DFT results

wolframite-type MnMoO₄
functional: BLYP
remark: in its own antiferromagnetic order
total magnetic moment per atom: 0.00 μB per atom

sellaite (F₂Mg)
functional: r2SCAN+D4
E_f: -3.87 eV per atom
observed: formation enthalpy -1102 kJ/mol (sellaite, 298 K)

In (space group I4/mmm)
functional: r2SCAN
atomic volume: 26.3 A^3/atom
observed: volume 25.49 Å³/atom (diffraction)

BaLa₂O₅Zn (space group I4/mcm)
functional: BLYP
E_f: -2.90 eV per atom

InLa₄S₉Sb (space group P4₁2₁2)
functional: B3LYP
remark: it relaxed far from the starting structure
calculated min. direct gap: 3.58 eV
observed: optical gap 2.07 eV

BaF₄Zn (space group Cmc2₁)
functional: r2SCAN
atomic volume: 14.8 A^3/atom
observed: volume 14.79 Å³/atom (10 K, diffraction)

CdGe₂Na₂Se₆ (space group Cc)
functional: HSE06
calculated electronic band gap: 2.48 eV

Au₃Ho (space group Pmmn)
functional: rev-vdW-DF2
unit-cell edge length a: 4.994 Å
b-axis lattice constant: 6.104 Å
lattice parameter c: 5.106 Å
observed: a = 4.966, b = 6.06, c = 5.086 Å (diffraction, on the paper's own axes)

hexagonal close-packed Zn
functional: revTPSS
remark: the same as without the splitting, since it has no polar mode
ω_max(Γ) with LO-TO splitting: 186 1/cm

CuFeS2 (space group I-42d)
functional: HSEsol
E_f: -0.58 eV per atom
observed: formation enthalpy -45.5 kcal/mol (298 K)

cubic BaF₂
functional: optB88-vdW
atomic volume: 19.8 A^3/atom
observed: volume 19.86 Å³/atom (diffraction)

Mo₄O₁₅Y₂ (space group P2₁/c), at the r²SCAN equilibrium geometry
functional: TASK
calculated min. direct gap: 4.20 eV

ZrGeO4 (space group I41/a)
functional: LAK
orientation-averaged shear modulus G: 91.8 GPa
aggregate Young's modulus: 241 GPa
orientation-averaged Poisson's ratio: 0.315
stiffness matrix element C11: 410 GPa
stiffness matrix element C12: 170 GPa
stiffness matrix element C13: 136 GPa

GdMnO3 (space group Pnma)
functional: LDA
longitudinal acoustic velocity (v_L): 5.32 km/s
shear sound velocity: 3.03 km/s
Debye temperature θ_D: 455 K
observed: Debye temperature 474 K (orthorhombic, 300 K)

AsNaS₂ (space group P2₁/c), at the r²SCAN equilibrium geometry
functional: DD-r2SCANH with spin-orbit coupling
calculated electronic band gap: 2.49 eV
observed: band gap 2.23 eV

Ag₂MoO₄ (space group Fd-3m)
functional: BLYP
atomic volume: 15.7 A^3/atom
observed: volume 14.45 Å³/atom (298 K, diffraction)